DFT results

Calculations on Ga5AlIn2As8 [No. 8] with PET-OMat-S (machine-learned potential) yield a B0 of 58 GPa.

With r²SCAN+D3(BJ), we obtain for Al2SbAs [No. 115] a B0 of 67 GPa.

With PET-MAD-S 1.6 (machine-learned potential), we obtain for HgCd2Mg2S5 [No. 160] a B0 of 58 GPa.

Calculations on Sc2O3 [No. 167] with rigid-ion Morse (force field) yield a B0 of 208 GPa. Measurements on Sc2O3 (Ia-3) find a bulk modulus of 189 GPa (powder, equation of state).

Calculations on ZnHg2Te2S [No. 8] with PBEsol+D3 yield a B0 of 66 GPa.

With PET-MAD-S 1.6 (machine-learned potential), we obtain for BiRh2Zr2Sb [No. 160] a B0 of 136 GPa.

Calculations on TaW2Mo2 [I4/mmm] with EAM (force field) yield a B0 of 269 GPa.

Calculations on rock-salt CaTe with LDA yield a B0 of 45 GPa. When it is measured, the bulk modulus is 42 GPa (rock-salt).

With PET-MAD-S 1.6 (machine-learned potential), we obtain for ZrHf5C6 [C2/m] a B0 of 215 GPa.

Calculations on In6Ga6AsP2Sb9 [P1] with PET-MAD-S 1.6+D3(BJ) (machine-learned potential) yield a B0 of 51 GPa.

Calculations on InScSi2O7 [No. 5] with SevenNet-0 (machine-learned potential) yield a B0 of 150 GPa.

With PET-OMat-S+D3(BJ) (machine-learned potential), we obtain for AlGa3Sb2Bi2 [No. 5] a B0 of 46 GPa.